First-principles data

SevenNet-0 (machine-learned potential) predicts that CuZn2AlTe4 [Ama2] has a transverse sound velocity vt of the polycrystalline aggregate of 1.756 km/s and a θD^el of 191.7 K.

DFT-PBEsol gives Al₄CO₄ (aluminum tetraoxycarbide) [Cmc2₁] (ε_biax = +2% in the (001) plane) (remark: doubtful: two programs disagree under PBEsol) a ΔE vs. the undeformed cell of 7.058 meV atom⁻¹.

DFT-PBEsol predicts that Sn₆Cu₄AuCo [P-3m1] (20 GPa) has a density of states N(E) averaged over approximately EF ± 0.4 eV of 0.339 states/eV per atom.

DFT-PBEsol predicts that Os2Al3Ga [C2] has a θD^el of 457.3 K and a hole conductivity effective mass (directional harmonic mean) of 0.185 mₑ.

HSE06+D3(BJ) gives C₆H₈N₂O₃ [C2/c] (1.5 GPa) a computed direct band gap of 4.484 eV.

BLYP predicts that 3C-barium ruthenate (12 GPa) has a net magnetic moment μ of 0.2 μB per atom. In experiments on BaRuO3 (3C cubic perovskite, Pm-3m) at ambient pressure, the saturation moment per atom is 0.16 μB.

PBEsol+DMFT predicts that CuBaSeO₆ [P312] has a largest long-lived d-shell local moment in the paramagnetic state of 0.215 μB, a maximum short-time (τ = 0) d-shell moment of 0.964 μB and a quasiparticle mass renormalization of 1.224.

DFT (r2SCAN) gives PdGeS [Pca2₁] (ε_biax = -0.75% in the (010) plane) an E_onset (α = 10 μm⁻¹) of 1.068 eV, a spectral reflectance at 589 nm of 53.64 %, a 589 nm refractive index of 5.102, an extinction coefficient k at 589 nm of 2.605, a 193 nm refractive index of 1.457 and an extinction coefficient k at 193 nm of 1.819.

DFT (r2SCAN) gives Ag₃Ir₆Ru [P3m1] a formation energy of 0.2 eV atom⁻¹.

rSCAN predicts that LaN₂ [Fm-3m] has a formation energy of 0.4 eV atom⁻¹.

DFT (r2SCAN) predicts that Mn₅MgSe₆ [P-62m] has a largest atomic spin magnetic moment of 4.492 μB.

DFT-PBEsol gives Pt₆Te₅S [R32] (remark: without LO-TO splitting) a top zone-centre optical mode of 168 cm⁻¹.

DFT-PBEsol gives InCo₇ [Fm-3m] (2.5 GPa) an a-axis lattice constant of 7.133 Å, a density of 9.652 g/cm³, an avg. NN distance rNN of 2.522 Å, a shortest In–X distance (X in the first shell) of 2.522 Å, a d_max from In to its first coordination shell of 2.522 Å and a volume change of -1.199 %.

HISS gives Ni₂PdWGe₂ [P4mm] a computed band gap of 0.0 eV.

PET-MAD-S 1.6 (machine-learned potential) gives CaPtInSn [Cmc21] (at 2 GPa) a polycrystalline shear modulus in the Voigt-Reuss-Hill approximation of 36.52 GPa, a Hill-averaged Young's modulus of 94.14 GPa, a ν_VRH of 0.289, a longitudinal sound speed in the polycrystalline material of 3.740 km/s, a transverse sound velocity vt of the polycrystalline aggregate of 2.038 km/s and a θD^el of 241.1 K.

DFT (r2SCAN) predicts that AlIn₄PAs₄ [Cm] (ε_biax = -1% in the (001) plane) has a cell volume per atom of 26 Å3/atom.